| formula | symmetry | case | method | calculated band gap Eg [eV] | expt. |
|---|---|---|---|---|---|
| CdSnO2 (cadmium tin oxide) | P4mm | - | rev-vdW-DF2 | 0.4 | - |
| B1 KBr | - | - | HSE06 | 5.5 | band gap 7.4 eV |
| Ba2ZnBiSb (barium zinc bismuth antimonide) | Ima2 | ε_biax = +2.4% in the (100) plane | PBE0@PBE | 1.3 | - |
| InTe | P63/mmc | - | PBE0 | 1.4 | InTe (P63/mmc): band gap 1.8 eV (film, 2 layers, scanning tunnelling spectroscopy) |
| SrCaTi2O6 (strontium calcium titanium oxide) | I-42m | strained +3% in shear between [100] and [001] | PBEsol | 2.3 | - |
| Pb3Sn3S5Se | Cm | -1.5% biaxial strain in the (001) plane | LDA | 0.0 | - |
| As1 Ga1 In1 N1 | R3m | ε_biax = +2% in the (11-20) plane | MS2 | 0.0 | - |
| rutile (TiO2) | - | - | HSE03 | 3.0 | band gap 3.0 eV (rutile) |